Task: estimate the r²SCAN+U result for Li2Cu5Si4O14 (#2).
Answer: volume 10.8 Å³/atom
When Li2Cu5Si4O14 (P-1) is measured, the volume is 10.82 Å³/atom (diffraction).

Task: estimate the r2SCAN result for silica (SiO2) (#12).
Answer: volume 18.9 Å³/atom
As measured, it has a volume of 19.57 Å³/atom (30 K, diffraction).

Q: What does r²SCAN+rVV10 give for zircon-type holmium chromate?
A: The volume is 12.9 Å³/atom.
In experiments on it, the volume is 13.21 Å³/atom (diffraction).

Task: estimate the r2SCAN result for Hf5Si3N (P63/mcm).
Answer: volume 16.1 Å³/atom

Task: estimate the r2SCAN result for Hf3Al2 (#136).
Answer: volume 19.6 Å³/atom

Task: estimate the HSE06 result for Sr2PbTeO6 (#12).
Answer: volume 15.2 Å³/atom

Task: estimate the r2SCAN result for HfZrZn2 (#225).
Answer: volume 18.0 Å³/atom

Task: estimate the r²SCAN+rVV10 result for Bi24NbSb7S48 (P1) (no spin).
Answer: volume 25.5 Å³/atom

Task: estimate the r2SCAN result for Ba6TiNb4O18 (#166) (no spin).
Answer: volume 14.1 Å³/atom

Q: What does r²SCAN+rVV10 give for rock-salt zinc selenide?
A: The volume is 18.5 Å³/atom.
Experiment gives ZnSe (F-43m) a volume of 22.55 Å³/atom (diffraction).

Q: What does r2SCAN give for Sc5Ru6Sn (#164)?
A: The volume is 16.3 Å³/atom.

Task: estimate the r2SCAN result for LiRu2B2 (#65).
Answer: volume 9.9 Å³/atom

Task: estimate the r2SCAN result for LaCuGe2 (#63).
Answer: volume 20.1 Å³/atom

Q: What does r²SCAN+U+rVV10 give for Rb2NaMoCl6 (#225)?
A: The volume is 26.9 Å³/atom.

Task: estimate the PBEsol result for Bi3Te4 (R-3m).
Answer: volume 33.3 Å³/atom

Task: estimate the r²SCAN+rVV10 result for Sc3Ni6Zn2 (#229).
Answer: volume 14.0 Å³/atom